Calculated properties

Calculations on SrFe2NAs (Cmcm) with HSE yield a density of states within about 0.4 eV of the Fermi energy of 0.447 states/eV per atom.
With r²SCAN, we obtain for CrW4Nb2Ta (C2/m, #12) a density of states within about 0.4 eV of the Fermi energy of 0.587 states/eV per atom.
Calculations on substitutional P on the As site (site 1 of 2) in Mo3K2As3 (P-6m2, #187) (on 1 of 12 sublattice sites) with GGA-PBEsol yield a density of states within about 0.4 eV of the Fermi energy of 0.526 states/eV per atom.
With GGA-PBEsol, we obtain for neutral C at an interstitial site in Sn2CuSeS3 (R-3m, #166) (28 atoms per supercell) a density of states within about 0.4 eV of the Fermi energy of 0.224 states/eV per atom.
With HSE, we obtain for Co substituting for Ge (8-fold site) in Ca5Ge3O (Fmmm) (1 in 12) a density of states within about 0.4 eV of the Fermi energy of 0.313 states/eV per atom, a spin polarization ratio near the Fermi energy of 8.38 %, a total magnetic moment per cell of 1.306 μ_B and a largest atomic spin magnetic moment of 2.043 μ_B.
With GGA-PBEsol, we obtain for Pb2Co25 (R-3m, #166) (well-separated dopants) a density of states within about 0.4 eV of the Fermi energy of 1.100 states/eV per atom, a spin polarization ratio near the Fermi energy of -60.05 % and a largest atomic spin magnetic moment of 1.667 μ_B.
Calculations on substitutional Co on the Si site (site 5 of 5) in Sn6Si5C (Cm, #8) (on 1 of 15 sublattice sites) with LDA yield a density of states within about 0.4 eV of the Fermi energy of 0.204 states/eV per atom.
With r²SCAN, we obtain for substitutional Ba on the La site in Pd2LaMg10 (Fmmm, #69) (on 1 of 4 sublattice sites) a density of states within about 0.4 eV of the Fermi energy of 0.484 states/eV per atom.
In the lab, FeCo2Si (Fm-3m) shows an ordered moment of 2.6 μB (L2_1 full Heusler, for Fe, 300 K, XMCD at L2). Calculations on Heusler FeCo2Si with GGA-PBEsol yield a density of states within about 0.4 eV of the Fermi energy of 1.109 states/eV per atom, a spin polarization ratio near the Fermi energy of -66.33 % and a largest atomic spin magnetic moment of 2.733 μ_B.
Calculations on TiZrCSe (P63mc, #186) with r2SCAN+SOC yield a density of states within about 0.4 eV of the Fermi energy of 0.282 states/eV per atom.
Calculations on a neutral Pd vacancy (site 1 of 3) in Pd3RhCa4 (P4/mmm, #123) (32 atoms per supercell) with HSE yield a density of states within about 0.4 eV of the Fermi energy of 0.292 states/eV per atom.
Calculations on a neutral Ga vacancy (next to 2 Ga) in Ga3Ca3Si (P-1, #2) (28 atoms per supercell) with HSE yield a density of states within about 0.4 eV of the Fermi energy of 0.405 states/eV per atom.